Simulation summary

compound	symmetry	system	expt.	functional	remark	result
CrSi	P213	(001) surface, 11.4 Å film	-	DFT (PBE)	doubtful	DOS within ~0.2 eV of E_F 1.022 states/eV per atom
AuAg	R-3m	(10-10) surface, 5.9 Å film	-	DFT (PBE)	-	average nearest-neighbour interatomic distance 2.840 Å; distance between the top and bottom atomic planes of the slab 4.931 Å; shortest interatomic contact 2.826 Å
In3Se2S	Cm, no. 8	freestanding sheet, 1L nanosheet	-	PBE+D3(BJ)	-	ionization potential (IP) 6.10 eV
ScAuGe	P63mc	(11-20) surface, 4.4 Å film	-	DFT (r2SCAN)	-	vacuum work function 4.29 eV
HfTiS4	Cmmm, no. 65	hafnium-site vanadium, site fraction 1/4	-	DFT (PBEsol)	-	substitution energy 2.28 eV
CaGeSi	R3m, no. 160	(11-20) slab, t_film = 9.8 Å	-	DFT (PBE)	-	average nearest-neighbour interatomic distance 2.619 Å; distance between the top and bottom atomic planes of the slab 8.258 Å; shortest interatomic contact 2.397 Å
CuAu-ordered GaAlN2	P-4m2, no. 115	neutral vacancy on the gallium sublattice (V_Ga), 32-atom simulation cell	-	DFT (PBEsol)	-	average outward relaxation of the first-neighbor shell around the defect 0.170 Å; largest host-atom relaxation distance 0.170 Å
Rh3Al	P63/mmc, no. 194	(0001) slab, t_film = 4.3 Å	-	DFT (r2SCAN)	-	surface formation energy 2.01 J/m²
GeBiSbTe4	R3m, no. 160	freestanding sheet, layer count 2	bulk GeBiSbTe4 (trigonal, R-3m): band gap 0.2 eV	hybrid DFT (HSE06)	-	calculated E_gap 0.78 eV
Ni2Cu5	C2/m, no. 12	(001) slab, t_film = 14.9 Å	-	DFT (r2SCAN)	-	calculated E_gap 0.00 eV
HfTa2Nb2C5	Cm	-	-	revPBE	-	DOS within ~0.4 eV of E_F 0.296 states/eV per atom
rutile TiO2	-	(110) slab, t_film = 16.2 Å	ionisation energy 7.67 eV (single crystal, (110) face, UPS work function plus XPS valence-band edge)	DFT (PBE)	-	ionization potential (IP) 7.23 eV
Ti3CN2	P-3m1, no. 164	(10-10) slab, t_film = 10.4 Å	-	DFT (PBE)	-	DOS within ~0.2 eV of E_F 0.394 states/eV per atom
Sc2F3Br3	R3, no. 146	freestanding sheet, layer count 2	-	PBE+D3(BJ)	-	calculated smallest direct gap 2.477 eV
Ge2TeSe	-	sheet	-	SCAN	doubtful: it includes the strain energy of another functional's geometry	alloy formation energy referenced to the corresponding GeSe and GeTe sheets 6.644 meV/atom
AuCu I	-	(110) slab, t_film = 10.1 Å	-	EAM (force field)	-	surface formation energy 1.42 J/m²